Calculations on ordered Cd0.5Zn0.5S0.5Se0.5 [#160] with PBE yield a heat of formation of -0.68 eV per atom. Calculations on Ni2Pd2Pt2CoMn [#47] (superlattice with 1/1 periodicity) with PBE yield a density of electronic states g(E) within roughly 0.4 eV on either side of the Fermi level of 1.113 states/eV per atom, a spin polarisation near the Fermi level of -37.90 % and a max. atomic spin moment m_s of 3.505 μ_B. Calculations on ordered In0.5Ga0.5P0.5As0.5 [#25] (superlattice with 3/3 periodicity) with r2SCAN yield a hole eff. mass (directional harmonic avg.) of 0.145 m0, an isotropic shear modulus μ (Hill approximation) of 39.53 GPa, a VRH Young's modulus of 99.84 GPa, a VRH Poisson's ratio of 0.263, a Vickers hardness (empirical model) of 5.969 GPa and a longitudinal sound velocity v_l (polycrystalline) of 4.964 km s⁻¹. Calculations on a freestanding sheet of calcium chloride (CaCl2) (2L, θ = 0°, Cl aligned over a deeper Cl atom) with PBE+D3(BJ) yield a unit cell dimension a of 4.073 Å, an average nearest-neighbor distance of 2.742 Å, a distance between the outermost atomic planes of 8.595 Å and a distance between the centres of the two layers of 5.767 Å. With HSEsol, we obtain for a freestanding sheet of indium monoselenide (InSe) a calculated min. direct gap of 2.419 eV. Calculations on Na2Sb2S3Te [Cm] with PET-OMat-S (machine-learned potential) yield a mean atomic volume of 26.6 Å³/atom. With SevenNet-l3i5 (machine-learned potential), we obtain for RuCoZnSi (ruthenium cobalt zinc silicide) [#216] a mean atomic volume of 12.3 Å³/atom. Calculations on CuAu-ordered GaAs0.5P0.5 [#115] with PBE0@PBE yield a calculated E_g of 2.26 eV. Experimentally, GaAs0.5P0.5 (alloy, F-43m) has a band gap of 2.0 eV (300 K). With PBE, we obtain for ordered Cd0.25Mg0.25Zn0.5Se0.5S0.5 [#35] (superlattice with 1/1 periodicity) an electron band mass of 0.14 m0. Calculations on ordered Ba0.5Sr0.5WO3 [#123] with PBE yield a mean atomic volume of 13.1 Å³/atom. Calculations on Co3Ni3N2 (cobalt nickel nitride) [#149] (superlattice with 2/2 periodicity) with MACE-MPA-0 (machine-learned potential) yield a bulk modulus B_0 of 190 GPa. Calculations on the Ag-Cu-Al compound AgCuAl [#107] with SCAN yield a density of electronic states g(E) within roughly 0.4 eV on either side of the Fermi level of 0.228 states/eV per atom. With HSE06@PBE, we obtain for matlockite-type BaFI a calculated E_g of 5.03 eV. Calculations on a freestanding sheet of SbGaSe2S (parallel-stacked bilayer, Se on top of Se) with HSEsol (remark: doubtful: it includes the strain energy of another functional's geometry) yield a bilayer binding energy of 0.079 J/m². With r2SCAN, we obtain for B3 aluminum arsenide a Vickers hardness (empirical model) of 6.834 GPa, a longitudinal sound velocity v_l (polycrystalline) of 6.081 km s⁻¹, a transverse wave speed c_T in a polycrystalline solid of 3.497 km s⁻¹ and a θ_D from elastic constants of 407.4 K. Measurements on it find a Vickers hardness of 5 GPa (zincblende), a longitudinal speed of sound of 5.7 km/s (approximate, derived from GaAs/AlAs superlattice line frequencies with elastic model, along growth axis, Raman folded acoustic phonons) and a Debye temperature of 417 K (sphalerite). Calculations on TlKTeCl6 [#166] (superlattice with 2/2 periodicity) with r2SCAN yield a calculated E_g of 2.70 eV. With PBE+D3(BJ), we obtain for a freestanding sheet of Sb2Se2Te (bilayer, one layer rotated by 180°, Se directly above Se) (remark: doubtful) an ionization potential (IP) of 4.51 eV. Calculations on ordered Ta0.5Nb0.5N [#25] with r2SCAN yield a unit cell dimension a of 2.883 Å, a length of lattice vector b of 2.947 Å, a unit-cell parameter c of 5.104 Å, a density ρ of 11.56 g/cc, an average nearest-neighbor distance of 2.220 Å and an average distance from N to its 6 nearest neighbors of 2.230 Å. With MACE-MPA-0 (machine-learned potential), we obtain for TlYOSe [#25] a mean atomic volume of 30.0 Å³/atom. Calculations on Ga3As2Sb [#119] with PBEsol yield a mean atomic volume of 25.0 Å³/atom. With vdW-DF-cx, we obtain for a sheet of MnBi2Te4 (remark: doubtful: it includes the strain energy of another functional's geometry) a heat of formation of -0.09 eV per atom. With PBE, we obtain for ordered Hf0.5Ti0.5Ta0.5Nb0.5N2 [#3] (superlattice with 2/2 periodicity) a density of electronic states g(E) within roughly 0.4 eV on either side of the Fermi level of 0.418 states/eV per atom. Calculations on Ti2TaAlC2 [P63/mmc] with PET-OMat-S (machine-learned potential) yield a heat of formation of -0.78 eV per atom. Calculations on ordered K0.25Na0.25Li0.5Cl0.5I0.5 [#160] (superlattice with 2/2 periodicity) with PET-MAD-S 1.6+D3(BJ) (machine-learned potential) yield a mean atomic volume of 25.7 Å³/atom. Calculations on Sn2Pb2Se2TeS [P4/mmm] (1 + 1 superlattice) with PET-OMat-S (machine-learned potential) yield a mean atomic volume of 29.7 Å³/atom. With PW91, we obtain for Nb2Mo4IrPt [Pm] a density of electronic states g(E) within roughly 0.4 eV on either side of the Fermi level of 1.068 states/eV per atom. With rev-vdW-DF2, we obtain for a freestanding sheet of tungsten telluride (WTe2) (bilayer, 180° twist, Te on top of W) a bilayer binding energy of 0.362 J/m². Calculations on scandium mononitride (ScN) [#225] with WC yield a density of electronic states g(E) within roughly 0.4 eV on either side of the Fermi level of 0.041 states/eV per atom. Calculations on WGeSi [#107] with PET-OMAD-S (machine-learned potential) yield a mean atomic volume of 14.1 Å³/atom. With PBEsol, we obtain for In2Ga2P2BiSb [#156] (superlattice with 1/1 periodicity) a density of electronic states g(E) within roughly 0.4 eV on either side of the Fermi level of 0.251 states/eV per atom. Calculations on Ga3In3P2As2Sb2 [#31] (superlattice with 2/2 periodicity) with r2SCAN (remark: doubtful: the gap is so narrow that the bands may be inverted) yield a hole eff. mass (directional harmonic avg.) of 0.066 m0. With LDA, we obtain for NiPtSiGe [#6] (superlattice with 1/1 periodicity) a heat of formation of -0.53 eV per atom.